First-principles data

At the r2SCAN meta-GGA level, tetragonal Th₂MnAs₂O₂ (P-4m2) shows a volume per atom of 20 Å³ per atom. According to r2SCAN meta-GGA, rhombohedral Be₃Ti₃N₅ (R3m) has a volume per atom of 8 Å³ per atom. At the r²SCAN+rVV10 level, triclinic Cs₃As₇ (P-1) (non-spin-polarized) shows a volume per atom of 37 Å³ per atom. In the lab, Cs3As7 (Pbca) shows a volume of 36.98 Å³/atom (diffraction). According to r²SCAN+U, trigonal LiMnMo₂ReO₁₁ (P3) has a volume per atom of 21 Å³ per atom. According to r²SCAN+rVV10, triclinic Pb₂GaBr₆Cl (P1) has a volume per atom of 30 Å³ per atom. At the r2SCAN meta-GGA level, tetragonal Cs₃Ca₂Br₄Cl₃ (I4/mmm) shows a volume per atom of 38 Å³ per atom. According to r²SCAN+rVV10, triclinic BePdF₆ (P-1) has a volume per atom of 11 Å³ per atom. According to GGA-PBE, rhombohedral RbMnCl₄ (R-3) has a volume per atom of 30 Å³ per atom. According to r2SCAN meta-GGA, orthorhombic FeOF (Pmn2₁) has a volume per atom of 11 Å³ per atom. At the GGA-PBE level, Ba3I5Cl (P21/m) shows a volume per atom of 73 Å³ per atom. At the r²SCAN+U level, LiTi2O4 (Imma) shows a volume per atom of 11 Å³ per atom. Experimentally, LiTi2O4 (Fd-3m) has a volume of 10.55 Å³/atom (diffraction). At the r2SCAN meta-GGA level, Co2MnSe4 (Fd-3m) shows a volume per atom of 19 Å³ per atom. According to r2SCAN meta-GGA, tetragonal KNiO₂ (P4/nmm) has a volume per atom of 14 Å³ per atom. At the r2SCAN meta-GGA level, hexagonal WC (P6₃/mmc) shows a volume per atom of 10 Å³ per atom. In experiments on WC (P-6m2), the volume is 10.32 Å³/atom (diffraction). According to r2SCAN meta-GGA, cubic V₂O₅ (I2₁3) has a volume per atom of 29 Å³ per atom. In the lab, V2O5 (Pmmn) shows a volume of 12.65 Å³/atom (diffraction). At the r2SCAN meta-GGA level, tetragonal BaOs₂Ge₂ (I4/mmm) shows a volume per atom of 21 Å³ per atom. According to r²SCAN+rVV10, full-Heusler Rh₂MnPb has a volume per atom of 16 Å³ per atom. Experiment gives it a volume of 15.41 Å³/atom (diffraction). At the GGA-PBE level, hexagonal RbNaSeO₃ (P6₃mc) shows a volume per atom of 18 Å³ per atom. According to GGA-PBE, cubic RbTaO₃ (Pm-3m) has a volume per atom of 13 Å³ per atom. As measured, RbTaO3 (C2/m) has a volume of 16.53 Å³/atom (diffraction). According to HSE06 hybrid DFT, orthorhombic VCl₂ (Pmma) has a volume per atom of 24 Å³ per atom. According to GGA-PBE, tetragonal BaNdMo₂O₆ (P4/mmm) (non-spin-polarized) has a volume per atom of 13 Å³ per atom. At the r²SCAN+rVV10 level, hexagonal CsPbBr₃ (P6₃/mmc) shows a volume per atom of 39 Å³ per atom. Experiment gives CsPbBr3 (Pnma) a volume of 39.83 Å³/atom (diffraction). At the r2SCAN meta-GGA level, tetragonal CsCrTe₂ (I-4m2) shows a volume per atom of 38 Å³ per atom. According to r²SCAN+U, Rb2FeCl4 (I4/mmm) has a volume per atom of 29 Å³ per atom. According to r2SCAN meta-GGA, monoclinic TiTc₂O₆ (C2/m) has a volume per atom of 10 Å³ per atom. According to r²SCAN+rVV10, orthorhombic CuSi₂O₅ (Cmc2₁) has a volume per atom of 13 Å³ per atom. At the PBE+U level, layered perovskite Sr₂VO₄ shows a volume per atom of 14 Å³ per atom. Experiment gives it a volume of 13.22 Å³/atom (diffraction). At the r²SCAN+rVV10 level, NiAs-type MgTe shows a volume per atom of 26 Å³ per atom. Experiment gives MgTe (P63mc) a volume of 32.42 Å³/atom (diffraction). According to r2SCAN meta-GGA, CsAgC2 (P42/mmc) has a volume per atom of 30 Å³ per atom. According to r2SCAN meta-GGA, triclinic Hg₅Ga₂Ge₂Se₁₁ (P1) has a volume per atom of 28 Å³ per atom. At the r2SCAN meta-GGA level, monoclinic AgAuF₅ (C2/c) shows a volume per atom of 16 Å³ per atom. According to r²SCAN+rVV10, Pb(OH)2 (Cc) has a volume per atom of 12 Å³ per atom.